crystal & space group & system & theory & remark & result & expt. \\
\hline
Al2 As1 Ga1 P2 & P3m1, trigonal & (11-20) surface, slab thickness = 5.9 Å & SCAN & doubtful: it includes the strain energy of another functional's geometry & surface energy σ 1.0 J/m² & - \\
S6 Se1 Sn4 Te1 & Pm, monoclinic & - & PET-OMAD-S+D3(BJ) (machine-learned potential) & - & K0 38 GPa & - \\
MnP-type WP & - & (100) surface, slab thickness = 14.2 Å & rSCAN & - & work function Φ 5.1 eV & - \\
Mo1 P3 Ta1 W1 & P3m1, trigonal & S replacing P (next to 3 Ta and 3 W), site fraction 1/12 & r2SCAN meta-GGA & - & a-axis lattice constant 3.256 Å; cell parameter along the c axis 9.701 Å; doped-site bond distance d_avg, averaged over the 6 nearest neighbours 2.497 Å; volume change per atom -0.100 % & - \\
InSbSeTe2 & R3m & sheet, 3 layers & DFT (PBEsol) & - & calculated band gap Eg 0.0 eV & - \\
F1 Li2 O2 V1 & C2/m, monoclinic & - & DFT (PBE) & - & calculated band gap Eg 0.0 eV & - \\
Ag1 Au1 Pd1 Sn1 & Pmn21, orthorhombic & - & DFT (PBEsol) & - & calculated band gap Eg 0.0 eV & - \\
Al1 Ga1 O3 & Pmn21, orthorhombic & (100) surface, slab thickness = 10.7 Å & DFT (PBEsol) & - & ⟨dNN⟩ 1.737 Å; film thickness measured between the outermost atomic centers 10.28 Å; shortest interatomic distance 1.676 Å & - \\
B27 TiSi & - & (010) surface, slab thickness = 7.2 Å & DFT (PBEsol) & - & work function Φ 4.0 eV & - \\
Ge1 Se8 Si1 Sn2 & P-1, triclinic & - & MACE-MPA-0 (machine-learned potential) & - & K0 42 GPa & - \\
In1 Mo7 & Im-3m, cubic & - & PET-OMat-S (machine-learned potential) & - & enthalpy of formation 0.2 eV/atom & - \\
B1 PbTe & - & (001) surface, slab thickness = 19.3 Å & r2SCAN meta-GGA & - & surface energy σ 0.2 J/m² & - \\
MoSSe & Cm & sheet, 1 layer & PBE+D3(BJ) & - & ⟨dNN⟩ 2.441 Å; separation of the outermost nuclei along the surface normal 3.433 Å; a-axis lattice constant 3.216 Å; b 16.69 Å & - \\
ordered Hf0.5Ti0.5O2 & Pc, monoclinic & - & vdW-DF-cx & - & calculated band gap Eg 2.5 eV & Hf0.5Ti0.5O2 (orthorhombic, Pbcn): optical gap = 3.42 eV (nanostructure, nanocrystalline sputtered film, allowed indirect transition, optical transmission) \\
ordered Hg0.5Zn0.5Se & P3m1, trigonal & (11-20) surface, slab thickness = 6.2 Å & r2SCAN meta-GGA & - & ionization potential (IP) 5.9 eV & - \\
hexagonal LiO & - & neutral Li interstitial, 32-site supercell & DFT-LDA & - & calculated widest gap in the density of states around EF 1.274 eV; calculated energy gap between occupied and unoccupied states 0.669 eV & undoped LiO (P63/mmc): optical gap = 3.0 eV (powder, 295 K, UV/Vis diffuse reflectance) \\